ordered Si$_{0.5}$Ge$_{0.5}$ [#164], -1.5% uniaxial strain along [0001]
functional: GGA-PBEsol
cell parameter a: 3.932 Å
lattice constant c: 12.66 Å
density ρ: 3.945 g/cm³
mean distance to the closest neighbouring atom: 2.379 Å
shortest bond length from Ge to its first coordination sphere: 2.398 Å
maximum first-shell Ge–neighbour separation r$_{max}$: 2.436 Å

HfTi3O8 [Cmmm]
functional: GGA-PBE
cell parameter a: 6.622 Å
unit cell dimension b: 6.666 Å
lattice constant c: 6.078 Å
density ρ: 5.572 g/cm³
mean distance to the closest neighbouring atom: 1.976 Å
shortest bond length from Ti to its first coordination sphere: 1.954 Å

indium nitride (InN), -1% biaxial strain in the (11-20) plane
functional: GGA-PBEsol
cell parameter a: 3.521 Å
lattice constant c: 5.659 Å
density ρ: 6.975 g/cm³
mean distance to the closest neighbouring atom: 2.149 Å
shortest bond length from N to its first coordination sphere: 2.149 Å
maximum first-shell N–neighbour separation r$_{max}$: 2.157 Å
measured: unstrained InN (wurtzite, P63mc): a = 3.544, c = 5.718 Å, density = 6810 kg/m³ (300 K)

FeHO$_2$ [#2], at 6 GPa
functional: GGA-PBEsol
cell parameter a: 4.748 Å
unit cell dimension b: 4.830 Å
lattice constant c: 6.057 Å
density ρ: 4.480 g/cm³
mean distance to the closest neighbouring atom: 1.546 Å
measured: FeHO2 (goethite, Pnma) at ambient pressure: density = 4.28 g/cm³ (specific gravity)

TaInS2 [P-6m2], +1% uniaxial strain along [1-100]
functional: GGA-PBEsol
cell parameter a: 3.296 Å
lattice constant c: 8.697 Å
density ρ: 7.348 g/cm³
mean distance to the closest neighbouring atom: 2.537 Å
shortest bond length from In to its first coordination sphere: 2.792 Å
maximum first-shell In–neighbour separation r$_{max}$: 2.792 Å

molybdenum iron boride (MoFe$_2$B$_4$) [#71]
functional: GGA-PBEsol
cell parameter a: 2.962 Å
unit cell dimension b: 3.062 Å
lattice constant c: 12.51 Å
density ρ: 7.344 g/cm³
mean distance to the closest neighbouring atom: 1.931 Å
shortest bond length from Mo to its first coordination sphere: 2.323 Å
measured: a = 2.987, b = 3.097, c = 12.75 Å (single crystal, 293 K, single-crystal X-ray diffraction, on the paper's own axes)

ZrTaTi2Si4 [Cmmm], -0.5% uniaxial strain along [100]
functional: GGA-PBEsol
cell parameter a: 7.309 Å
unit cell dimension b: 8.932 Å
lattice constant c: 3.766 Å
density ρ: 6.488 g/cm³
mean distance to the closest neighbouring atom: 2.615 Å
shortest bond length from Ti to its first coordination sphere: 2.627 Å

A-type Pr2O3 [P-3m1]
functional: GGA-PBE
cell parameter a: 3.832 Å
lattice constant c: 6.012 Å
density ρ: 7.164 g/cm³
mean distance to the closest neighbouring atom: 2.376 Å
shortest bond length from Pr to its first coordination sphere: 2.306 Å
maximum first-shell Pr–neighbour separation r$_{max}$: 2.655 Å
measured: a = 3.86, c = 6.01 Å (D5_2 type), density = 7.07 g/cm³ (hexagonal)

WMoSe2Te2 [P-6m2], +0.5% biaxial strain in the (0001) plane
functional: rev-vdW-DF2
cell parameter a: 3.429 Å
lattice constant c: 13.58 Å
density ρ: 8.321 g/cm³
mean distance to the closest neighbouring atom: 2.643 Å
shortest bond length from Se to its first coordination sphere: 2.573 Å
maximum first-shell Se–neighbour separation r$_{max}$: 2.573 Å

titanium cobalt palladium germanide (Ti$_3$CoPd$_2$Ge$_3$) [#38], -2% uniaxial strain along [001]
functional: GGA-PBE
cell parameter a: 3.779 Å
unit cell dimension b: 11.48 Å
lattice constant c: 6.254 Å
density ρ: 7.748 g/cm³
mean distance to the closest neighbouring atom: 2.485 Å
shortest bond length from Ti to its first coordination sphere: 2.655 Å

cobalt nickel silicide (CoNiSi$_4$) [#123], -1.2% biaxial strain in the (001) plane
functional: GGA-PBE
cell parameter a: 3.755 Å
lattice constant c: 5.468 Å
density ρ: 4.952 g/cm³
mean distance to the closest neighbouring atom: 2.313 Å
shortest bond length from Si to its first coordination sphere: 2.308 Å
maximum first-shell Si–neighbour separation r$_{max}$: 2.785 Å

TiW2 [I4/mmm]
functional: GGA-PBE
cell parameter a: 3.176 Å
lattice constant c: 9.597 Å
density ρ: 14.26 g/cm³
mean distance to the closest neighbouring atom: 2.727 Å

alpha-N$_4$Si$_3$ [#159], +1% biaxial strain in the (0001) plane
functional: GGA-PBE
cell parameter a: 7.887 Å
lattice constant c: 5.630 Å
density ρ: 3.072 g/cm³
mean distance to the closest neighbouring atom: 1.746 Å
shortest bond length from N to its first coordination sphere: 1.738 Å
maximum first-shell N–neighbour separation r$_{max}$: 1.766 Å
measured: unstrained N4Si3 (α, P31c): a = 7.818, c = 5.591 Å (single crystal, X-ray diffraction), density = 3.18 g/cm³ (x-ray diffraction)

half-Heusler TiCoSb [F-43m], at 6 GPa
functional: r²SCAN
cell parameter a: 5.783 Å
density ρ: 7.849 g/cm³
mean distance to the closest neighbouring atom: 2.504 Å
shortest bond length from Sb to its first coordination sphere: 2.504 Å
maximum first-shell Sb–neighbour separation r$_{max}$: 2.504 Å
relative volume change: -3.524 %
measured: TiCoSb (half-Heusler, MgAgAs type, F-43m) at ambient pressure: a = 5.882 Å (ceramic, 300 K, X-ray powder diffraction with Ge standard)

hafnium niobium nitride (Hf$_5$Nb$_3$N$_8$) [#10], -1.5% uniaxial strain along [100]
functional: GGA-PBE
cell parameter a: 6.331 Å
unit cell dimension b: 4.492 Å
lattice constant c: 7.094 Å
density ρ: 11.78 g/cm³
mean distance to the closest neighbouring atom: 2.209 Å
shortest bond length from N to its first coordination sphere: 2.180 Å

Hg3Zn5S8 [Pm]
functional: LDA
cell parameter a: 6.774 Å
unit cell dimension b: 3.856 Å
lattice constant c: 12.73 Å
density ρ: 5.919 g/cm³
mean distance to the closest neighbouring atom: 2.335 Å
cell angle beta (conventional cell): 90.15 deg

alpha-Ga2O3 [R-3c], -1% biaxial strain in the (11-20) plane
functional: GGA-PBE
cell parameter a: 5.038 Å
lattice constant c: 13.51 Å
density ρ: 6.236 g/cm³
mean distance to the closest neighbouring atom: 1.942 Å
shortest bond length from Ga to its first coordination sphere: 1.940 Å
maximum first-shell Ga–neighbour separation r$_{max}$: 2.114 Å
measured: unstrained Ga2O3 (R-3c): a = 4.982, c = 13.433 Å (powder); unstrained Ga2O3 (α, R-3c): density = 6.4 g/cm³

matlockite-type SrFBr [P4/nmm]
functional: GGA-PBEsol
cell parameter a: 4.185 Å
lattice constant c: 7.288 Å
density ρ: 4.854 g/cm³
mean distance to the closest neighbouring atom: 2.730 Å
shortest bond length from F to its first coordination sphere: 2.495 Å
maximum first-shell F–neighbour separation r$_{max}$: 2.495 Å
measured: a = 4.217, c = 7.337 Å

intermetallic Li$_2$PtGa [#216]
functional: GGA-PBEsol
cell parameter a: 6.015 Å
density ρ: 8.504 g/cm³
mean distance to the closest neighbouring atom: 2.605 Å
shortest bond length from Pt to its first coordination sphere: 2.605 Å
maximum first-shell Pt–neighbour separation r$_{max}$: 2.605 Å
measured: a = 6.069 Å (diffraction)

intermetallic Ru$_2$IrCuAl$_4$ [#47]
functional: GGA-PBE
cell parameter a: 3.046 Å
unit cell dimension b: 4.210 Å
lattice constant c: 8.442 Å
density ρ: 8.680 g/cm³
mean distance to the closest neighbouring atom: 2.575 Å
shortest bond length from Cu to its first coordination sphere: 2.598 Å

AsNb$_2$O$_{10}$Sb [#6], +2.4% biaxial strain in the (001) plane
functional: r²SCAN
cell parameter a: 3.946 Å
unit cell dimension b: 3.818 Å
lattice constant c: 12.50 Å
density ρ: 4.785 g/cm³
mean distance to the closest neighbouring atom: 1.878 Å
shortest bond length from As to its first coordination sphere: 1.714 Å

indium gallium aluminum sulfide (In$_2$GaAlS$_6$) [#187], at 0.5 GPa
functional: GGA-PBE
cell parameter a: 3.988 Å
lattice constant c: 15.47 Å
density ρ: 4.043 g/cm³
mean distance to the closest neighbouring atom: 2.455 Å
shortest bond length from In to its first coordination sphere: 2.676 Å
maximum first-shell In–neighbour separation r$_{max}$: 2.683 Å

CsTlCl3 [Fm-3m]
functional: r²SCAN
cell parameter a: 11.16 Å
density ρ: 4.234 g/cm³
mean distance to the closest neighbouring atom: 2.913 Å

hcp Cu [P63/mmc], at 6 GPa
functional: GGA-PBEsol
cell parameter a: 2.495 Å
lattice constant c: 4.075 Å
density ρ: 9.603 g/cm³
mean distance to the closest neighbouring atom: 2.495 Å
shortest bond length from Cu to its first coordination sphere: 2.495 Å
maximum first-shell Cu–neighbour separation r$_{max}$: 2.495 Å
measured: Cu (fcc, Fm-3m) at ambient pressure: density = 8.93 g/cm³